* orthorhombic InLi3Se2 in Cmme: revPBE+D3(BJ) cell volume per atom 29.6 Å3/atom
* zinc-blende InP in F-43m: r²SCAN (remark: without LO-TO splitting) top zone-centre optical mode 295 cm⁻¹; vs observed: highest zone-centre phonon 302 cm⁻¹ (zinc blende, confocal micro-Raman)
* YAlGe in I41md: GGA-PBE ρ 4.947 g/cm3, average distance from each atom to its closest neighbor 2.666 Å, unit-cell parameter a 4.153 Å, cell parameter along the c axis 14.68 Å, mean distance between the yttrium site and the 12 closest atoms 3.190 Å
* tetragonal CdMoO6W in P-421m: rev-vdW-DF2 computed bandgap energy 0.00 eV
* cubic perovskite PbSnO3 in Pm-3m: GGA-PBE bulk modulus B_0 145 GPa
* orthorhombic B3InN4 in Imm2: rev-vdW-DF2 (remark: doubtful: it includes the strain energy of another functional's geometry) heat of formation -0.10 eV per atom
* rhombohedral Cd3Ga2O6 in R3m: GGA-PBEsol unit-cell parameter a 3.331 Å, cell parameter along the c axis 45.44 Å, ρ 6.534 g/cm3, average distance from each atom to its closest neighbor 2.067 Å
* trigonal CdHg2Se3 in P3m1: GGA-PBE bulk modulus B_0 43 GPa
* orthorhombic GeO4Ti in Cmmm, ε_biax = -1.6% in the (001) plane: GGA-PBE energy relative to the unstrained structure 6.251 meV atom⁻¹, mean in-plane stress (negative in compression) -5.914 GPa
* hexagonal ordered K0.5Li0.5Te in P63/mmc, at 6 GPa: r²SCAN lowest q = 0 optical phonon frequency ν_opt (minus sign if imaginary) -39.03 cm⁻¹
* orthorhombic F7MnNa2Zn in Imma: r²SCAN maximum site-projected spin moment 3.750 μB
* orthorhombic perovskite sodium zinc fluoride, ε_biax = -3% in the (001) plane: r²SCAN cell volume per atom 11.2 Å3/atom; vs observed: unstrained NaZnF3 (Pnma): volume 11.72 Å³/atom (293 K, diffraction)
* Lu3Gd2Si3 in P63/mcm: PBE+U cell volume per atom 24.0 Å3/atom
* rhombohedral KNdTe2 in R-3m: GGA-PBEsol heat of formation -1.33 eV per atom
* monoclinic AlAs2Ga2P in Cm, ε_biax = +1% in the (001) plane: GGA-PBEsol longest Ga bond length in the first coordination shell 2.469 Å, perpendicular strain ε_⊥ along the (001) normal -0.757 %
* orthorhombic AsIn8N7 in Fmm2: LDA computed bandgap energy 0.00 eV